Simulation summary

| compound | symmetry | case | functional | remark | result | lab value |
|---|---|---|---|---|---|---|
| BeCdSSe (11-20) | R3m, no. 160 | 5.8 Å thin film | DFT-PBE | doubtful: it includes the strain energy of another functional's geometry | surface energy 0.31 J/m^2 | - |
| wurtzite indium antimonide (10-10) | - | 11.9 Å thin film | DFT (LDA) | - | electron affinity 4.22 eV | InSb (phase not stated): electron affinity 4.59 eV (77 K) |
| scandium(III) telluride (Sc$_{2}$Te$_{3}$) | R-3m, no. 166 | - | DFT (LDA) | - | formation enthalpy -1.20 eV per atom | - |
| SnGe2Sb6Se6Te6 | - | sheet | CHGNet 0.3.0 (machine-learned potential) | doubtful: the cell and its end members may not have kept one structure | ΔE$_{mix}$ vs. isostructural 2D GeSb$_{2}$Se$_{2}$Te$_{2}$ and 2D SnSb$_{2}$Se$_{2}$Te$_{2}$ -7.273 meV per atom | - |
| PtIn2 | Fm-3m | (111) surface, 14.9 Å film | revPBE | - | density of states N(E) averaged over approximately E$_{F}$ ± 0.2 eV 0.467 states/eV per atom | - |
| Ge$_{3}$Si$_{2}$C$_{3}$ (11-20) | P3m1, no. 156 | 4.9 Å thin film | DFT-PBE | - | work function φ 4.51 eV | - |
| GaAl7 | R-3m | - | PET-MAD-S 1.6 (machine-learned potential) | - | average volume per atom 16.0 Å3/atom | - |
| CaFCl | P63/mmc | (11-20) surface, 7.8 Å film | revPBE | doubtful: it includes the strain energy of another functional's geometry | surface energy 0.31 J/m^2 | - |
| tetradymite-type Sb$_{2}$SeTe$_{2}$ | R-3m, no. 166 | - | PBE+D3(BJ) | - | cell length a 4.189 Å; c 29.29 Å; ρ$_{calc}$ 6.466 g cm⁻³; average nearest-neighbor distance ⟨d$_{NN}$⟩ 2.987 Å; average layer-to-layer distance 9.761 Å | a = 4.178, c = 29.896 Å (rhombohedral tetradymite, 300 K, hexagonal setting, powder XRD) |
| Li2AgBr3 | C2/m | (010) surface, 18.0 Å film | DFT-PBE | - | electron affinity 3.30 eV | - |
| Tl2O | - | sheet | DFT-r2SCAN | - | cell length a 3.523 Å; thickness t measured between outermost atomic centres 3.035 Å | - |
| BaSrZrO$_{4}$ | Cmcm, no. 63 | - | DFT-PBEsol | doubtful | harmonic mean of the directional hole effective masses 1.826 m₀ | - |